Computed values

Compound; Space group; System; Functional; Result; experimental value
MgB2ZrO6; R-3; -; GW (G0W0 from PBEsol); calculated minimum direct band gap 6.905 eV; -
ScInN2; P3m1; lattice parameters set to ScGaN2 values; PBE0; calculated E_gap 3.75 eV; -
Si2GeN4; P21/m; -; LDA; hole effective mass m_h* harmonically averaged over directions 1.129 m_e; -
ilmenite-type MgTiO3; -; -; PBE0; calculated E_gap 5.94 eV; band gap = 3.7 eV (geikielite)
Fe2Co3PtNi2; Pmmm; -3% biaxial strain in (001), no Poisson relaxation; EAM (force field); "total energy per atom referenced to zero strain 25.64 meV atom⁻¹; average of the two in-plane principal stresses (tension taken as positive) -12.93 GPa"; -
Zn4Sn2SiGeO12; R3; -; r2SCAN; hole effective mass m_h* harmonically averaged over directions 2.411 m_e; -
Ca2MgPbGe2; P-4m2; -; MACE-MPA-0 (machine-learned potential); frequency of the lowest Γ-point optical mode (negative values denote imaginary frequencies) 39.75 cm-1; -
FeCoNi2; Pmma; lattice parameters set to FePtNi2 values; AM05; "density of electronic states g(E) within roughly 0.2 eV on either side of the Fermi level 0.884 states/eV per atom; near-E_F spin polarization -64.58 %; maximum spin magnetic moment on a single atom 2.842 Bohr magnetons"; -
Hf3NbO8; P4/mmm; -; RPBE; calculated E_gap 0.00 eV; -
Pb2CoGe2O7; P-42_1m; -; r2SCAN; maximum spin magnetic moment on a single atom 2.650 Bohr magnetons; -
WC-type TaN; -; uniaxial [1-100] strain of +2.4%; MACE-MPA-0 (machine-learned potential); "total energy per atom referenced to zero strain 10.28 meV atom⁻¹; σ (uniaxial, tension positive) 12.81 GPa"; -
ThTi2O6; C2/m; +3% uniaxial strain along [001]; r2SCAN; "hole effective mass m_h* harmonically averaged over directions 1.437 m_e; total energy per atom referenced to zero strain 7.953 meV atom⁻¹; σ (uniaxial, tension positive) 6.397 GPa"; -
HfZr2SnO8; Amm2; biaxial ε_∥ = -1%, (010) plane; CHGNet 0.3.0 (machine-learned potential); cell volume per atom 11.6 A^3/atom; -
demicheleite-(Br) (BiSBr); Pnma; +3.6% uniaxial strain along [010]; PBE+D3(BJ); cell volume per atom 27.0 A^3/atom; unstrained BiSBr (Pnma): volume = 26.00 Å³/atom (diffraction)
Sc2GeSiO7; Cm; biaxial ε_∥ = +0.8%, (010) plane; rigid-ion Morse (force field); "total energy per atom referenced to zero strain 1.028 meV atom⁻¹; average of the two in-plane principal stresses (tension taken as positive) 1.704 GPa"; -
MnS2; Pa-3; -1.5% uniaxial strain along [111]; MACE-MPA-0 (machine-learned potential); "total energy per atom referenced to zero strain 1.776 meV atom⁻¹; σ (uniaxial, tension positive) -2.768 GPa"; -